Calculations on C$_{14}$H$_{16}$N$_2$O$_6$ (space group P$\bar{1}$, #2) (at a pressure of 4 GPa) with r2SCAN+D3(BJ) yield a longest center-to-vertex distance in the H coordination polyhedron of 1.096 Å and a ΔV/V$_0$ of -14.49 %.
Calculations on VPt$_3$ (space group P6$_3$/mmc, #194) with HSE06 yield a calculated bandgap of 0.00 eV.
Calculations on PtAl4Ga (space group P4/mmm) (on the lattice of PtAl4Si) with r2SCAN+SOC yield an electronic density of states near the Fermi level (within about 0.2 eV) of 0.239 states/eV per atom.
Calculations on RbTlSc$_2$Se$_4$ (space group P$\bar{6}$m2, #187) (at the lattice parameters of RbTlSc$_2$S$_4$) with GAM yield a Hill shear modulus of 30.72 GPa, a VRH Young's modulus of 79.67 GPa, an elastic tensor component C$_{11}$ of 95.94 GPa, an elastic tensor component C$_{12}$ of 43.56 GPa and an elastic tensor component C$_{13}$ of 48.86 GPa.
Calculations on Mg$_2$Cu$_2$BiSb (space group P$\bar{4}$m2, #115) with SevenNet-0 (machine-learned potential) yield a lowest optical phonon frequency at Γ (imaginary shown as negative) of 41.83 1/cm.
With PBEsol, we obtain for AgSc$_4$AlSe$_8$ (space group P$\bar{4}$2m, #111) (uniaxial strain ∥ [100]: +1.2%) a mean atomic volume of 27.6 Å^3/atom.
With PET-OMat-S (machine-learned potential), we obtain for Rb$_3$Cs$_3$Cd$_6$AsP$_5$ (space group P31m, #157) a mean atomic volume of 32.9 Å^3/atom.
Calculations on Fe$_4$Ni$_2$GaPb (space group P$\bar{4}$m2, #115) with r²SCAN yield an electronic density of states near the Fermi level (within about 0.2 eV) of 0.513 states/eV per atom, a spin polarization ratio near the Fermi energy of -26.89 % and a maximum local spin moment of 2.855 μB.
Calculations on KBaHgBi (space group F$\bar{4}$3m, #216) with PBEsol yield a hole effective mass (harmonic mean over directions) of 0.402 m₀, a Hill shear modulus of 15.02 GPa, a VRH Young's modulus of 37.33 GPa, an elastic tensor component C$_{11}$ of 40.18 GPa and an elastic tensor component C$_{12}$ of 16.22 GPa.
With PET-MAD-S 1.6+D3(BJ) (machine-learned potential), we obtain for Ta$_2$O$_5$ (space group P$\bar{1}$, #2) (remark: doubtful: a label or description may not fit the structure that was computed) a mean atomic volume of 13.7 Å^3/atom. Experiment gives Ta2O5 (Pmmm) a volume of 12.73 Å³/atom (diffraction).
Calculations on Al$_5$InP$_2$As$_4$ (space group P3m1, #156) (ε = +2% along [1$\bar{1}$00], all other strain components zero) with DD-r2SCANH yield a calculated bandgap of 1.60 eV.
With GW (G0W0@r2SCAN), we obtain for MgMn4Se2Te3 (space group I-4m2) (spins alternating (110) planes) a calculated bandgap of 3.23 eV.